{"compound": "ordered BeTe₀.₆Se₀.₄", "space_group": "C2, monoclinic", "method": "DFT-HSE06", "calculated smallest direct gap [eV]": 3.24, "calculated band gap in the presence of spin-orbit coupling [eV]": 2.61}
{"compound": "Zr₅N₄", "space_group": "P-3m1, trigonal", "method": "DFT-r2SCAN", "calculated E_gap [eV]": 0.00}
{"compound": "magnesium dimolybdate(001) surface", "space_group": "P2₁/c, monoclinic", "method": "r²SCAN+U", "H₂O adsorption energy (ΔE_ads) at a cationic metal or metalloid center [eV]": -0.71, "CO adsorption energy (ΔE_ads) at a cationic metal or metalloid center [eV]": -0.31, "adsorption energy difference (CO minus H₂O) at a metal or metalloid cation site [eV]": 0.40}
{"compound": "PbCu₂O₂", "space_group": "C2/c, monoclinic", "method": "DFT-HSE06", "calculated smallest direct gap [eV]": 1.72, "calculated band gap in the presence of spin-orbit coupling [eV]": 1.47, "lab value": "band gap = 1.7 eV (powder, optical measurement)"}
{"compound": "ordered Mg₀.₂Hg₀.₈Te", "space_group": "I-4, tetragonal", "method": "a fit to the RPA's screening (on r²SCAN's bands)", "screening parameter μ [Å⁻¹]": 1.11}
{"compound": "actinium(III) oxide", "space_group": "P-3m1, trigonal", "method": "DFT-r2SCAN", "formation energy [eV per atom]": -3.60}
{"compound": "cubic strontium molybdate(IV)", "space_group": "Pm-3m, cubic", "method": "DFT-r2SCAN", "atomic volume [Å^3/atom]": 12.7}
{"compound": "Pd₁₅P₂(11-23) surface", "space_group": "R-3, rhombohedral", "method": "r²SCAN+rVV10", "surface energy γ [J/m^2]": 1.87}